First-principles data

[DFT-LDA] Si3Ge5 (space group P-43m), -1% biaxial strain in the (001) plane: lowest optical phonon frequency at Γ (imaginary shown as negative) = 86.92 cm^-1
[GFN1-xTB (tight binding)] alpha-Si3N4 (space group P31c) (remark: doubtful): direction-averaged hole mass mh (harmonic mean) = 2.505 m₀
[DFT (PBEsol)] hexagonal CrNb3S6 (space group P6322, #182), +1.5% (10-10) biaxial strain (remark: doubtful): total magnetic moment per atom = 0.30 Bohr magnetons per atom [expt.: unstrained CrNb3S6 (hexagonal Nb3CoS6 type, P6322): saturation moment per atom 0.32 μB (single crystal, 2 K, SQUID magnetometry)]
[WC] tetragonal Cd3BN3 (space group P4/mmm, #123), ε_[100] = +2%, uniaxial: mean atomic volume = 13.4 Å³/atom
[GW (G0W0 from PBE)] rutile MgF2 (space group P42/mnm), -1% biaxial strain in the (001) plane: theoretical direct band gap = 11.25 eV [expt.: unstrained MgF2 (P42/mnm): band gap 12.4 eV (reflectance)]
[r2SCAN meta-GGA] hexagonal LaCl3 (space group P63/m), at 8 GPa: lattice parameter along the a axis = 6.952 angstrom, cell length c = 4.355 angstrom, ρ = 4.469 g/cm^3, ⟨dNN⟩ = 2.820 angstrom, minimum first-shell distance around Cl = 2.820 angstrom, longest Cl–X distance (X = first-shell neighbor) = 2.899 angstrom [expt.: LaCl3 (hexagonal, P63/m) at ambient pressure: a = 7.483, c = 4.364 Å, density 3.848 g/cm³ (298 K, X-ray density)]
[DFT (PBEsol)] cubic Sr2SnTiO6 (space group Fm-3m, #225), ε_[110] = +1.2%, uniaxial: E(ε) − E(0) = 1.266 meV atom⁻¹, uniaxial stress (tension positive) = 2.904 GPa
[DFT (PBE)] rhombohedral Li6MoO6 (space group R-3, #148) (remark: without LO-TO splitting): highest phonon wavenumber at q = 0 (without LO–TO splitting) = 742 cm^-1